{"compound": "ScAlO₃", "space_group": "No. 8", "method": "DFT-LDA", "remark": "doubtful: it includes the strain energy of another functional's geometry", "formation energy per atom [eV/atom]": -3.58}
{"compound": "Bi3TeSe2", "space_group": "P3m1", "method": "DFT-LDA", "remark": "doubtful: it includes the strain energy of another functional's geometry", "formation energy per atom [eV/atom]": -0.25}
{"compound": "Mg₃ZnO₄", "space_group": "No. 47", "method": "MACE-MPA-0 (machine-learned potential)", "formation energy per atom [eV/atom]": -2.49}
{"compound": "Sc4InN5", "space_group": "R-3m", "method": "PET-OMat-S (machine-learned potential)", "formation energy per atom [eV/atom]": -1.51}
{"compound": "Al4PSb3", "space_group": "Amm2", "method": "DFT (PBEsol)", "formation energy per atom [eV/atom]": -0.17}
{"compound": "Ba₂ZnMoO₆", "space_group": "No. 225", "method": "r2SCAN meta-GGA", "remark": "doubtful: it includes the strain energy of another functional's geometry", "formation energy per atom [eV/atom]": -2.59}
{"compound": "MgAg₂Al", "space_group": "No. 225", "method": "PET-MAD-S 1.6 (machine-learned potential)", "formation energy per atom [eV/atom]": -0.16}
{"compound": "Rb₂Ca₂Cl₅Br", "space_group": "No. 65", "method": "PET-OMat-S (machine-learned potential)", "formation energy per atom [eV/atom]": -2.35}
{"compound": "In₅GaSbAs₅", "space_group": "No. 8", "method": "AM05", "formation energy per atom [eV/atom]": -0.20}
{"compound": "Sn₃GeAsS₂Cl", "space_group": "No. 6", "method": "rev-vdW-DF2", "formation energy per atom [eV/atom]": -0.46}
{"compound": "MnWCoNi", "space_group": "No. 69", "method": "r2SCAN meta-GGA", "remark": "doubtful: it includes the strain energy of another functional's geometry", "formation energy per atom [eV/atom]": 0.22}
{"compound": "Ta₃Nb₃C₂N₄", "space_group": "No. 8", "method": "DFT (PBEsol)", "formation energy per atom [eV/atom]": -1.07}
{"compound": "CdHgSSe", "space_group": "No. 160", "method": "DFT-LDA", "remark": "doubtful: it includes the strain energy of another functional's geometry", "formation energy per atom [eV/atom]": -0.38}
{"compound": "Zn₂SSe", "space_group": "No. 26", "method": "DFT (PBE)", "formation energy per atom [eV/atom]": -0.75}
{"compound": "Pt4Ag4MgPb3", "space_group": "Pmm2", "method": "MACE-MPA-0 (machine-learned potential)", "formation energy per atom [eV/atom]": -0.10}
{"compound": "alpha-SrSi₂", "method": "SCAN", "remark": "doubtful: it includes the strain energy of another functional's geometry", "formation energy per atom [eV/atom]": -0.39, "measured": "SrSi2 (I41/amd): formation enthalpy = -120.9 kJ/mol, or -0.4177 eV/atom (298 K, Knudsen effusion mass spectrometry and weight loss)"}
{"compound": "SnGeSSe", "space_group": "No. 11", "system": "free-standing 2D crystal, 1-layer", "method": "DFT-LDA", "remark": "doubtful: it includes the strain energy of another functional's geometry", "formation energy per atom [eV/atom]": -0.32}
{"compound": "MgZnSiGeO₆", "space_group": "No. 146", "method": "r2SCAN meta-GGA", "remark": "doubtful: it includes the strain energy of another functional's geometry", "formation energy per atom [eV/atom]": -2.39}
{"compound": "SnPtSSe₃", "space_group": "No. 6", "method": "DFT-LDA", "remark": "doubtful: it includes the strain energy of another functional's geometry", "formation energy per atom [eV/atom]": -0.41}
{"compound": "CdZn₃O₄", "space_group": "No. 156", "method": "MACE-MPA-0 (machine-learned potential)", "formation energy per atom [eV/atom]": -1.43}
{"compound": "CdInAlS₄", "space_group": "No. 160", "system": "free-standing 2D crystal, 1-layer", "method": "PBE+D3(BJ)", "formation energy per atom [eV/atom]": -0.74}
{"compound": "MoPt2-type VNi₂", "method": "DFT-LDA", "formation energy per atom [eV/atom]": -0.28}
{"compound": "Fe2NiNO", "space_group": "I4mm", "method": "DFT-LDA", "remark": "doubtful: it includes the strain energy of another functional's geometry", "formation energy per atom [eV/atom]": -0.52}
{"compound": "BaSrTa₂N₂O₄", "space_group": "No. 121", "method": "WC", "remark": "doubtful: it includes the strain energy of another functional's geometry", "formation energy per atom [eV/atom]": -2.41}
{"compound": "Pt6SiGe2", "space_group": "P-6", "method": "r2SCAN meta-GGA", "formation energy per atom [eV/atom]": -0.45}
{"compound": "HfTi₃NbN₅", "space_group": "No. 44", "method": "DFT-LDA", "remark": "doubtful: it includes the strain energy of another functional's geometry", "formation energy per atom [eV/atom]": -1.98}
{"compound": "CoNi₄Si₁₀", "space_group": "No. 12", "method": "MACE-MPA-0 (machine-learned potential)", "formation energy per atom [eV/atom]": -0.39}
{"compound": "Cd₂SSe", "space_group": "No. 156", "method": "MACE-MPA-0 (machine-learned potential)", "formation energy per atom [eV/atom]": -0.64}
{"compound": "In₂Ga₂AsSb₃", "space_group": "No. 38", "method": "MACE-MPA-0 (machine-learned potential)", "formation energy per atom [eV/atom]": -0.15}
{"compound": "PbPTe₃", "space_group": "No. 148", "system": "free-standing 2D crystal, 1-layer", "method": "r²SCAN+rVV10", "formation energy per atom [eV/atom]": -0.05}
{"compound": "BaGa₄Sn", "space_group": "No. 156", "method": "r2SCAN meta-GGA", "formation energy per atom [eV/atom]": -0.27}
{"compound": "Ti₂CN", "space_group": "No. 166", "method": "PET-OMat-S (machine-learned potential)", "formation energy per atom [eV/atom]": -1.37}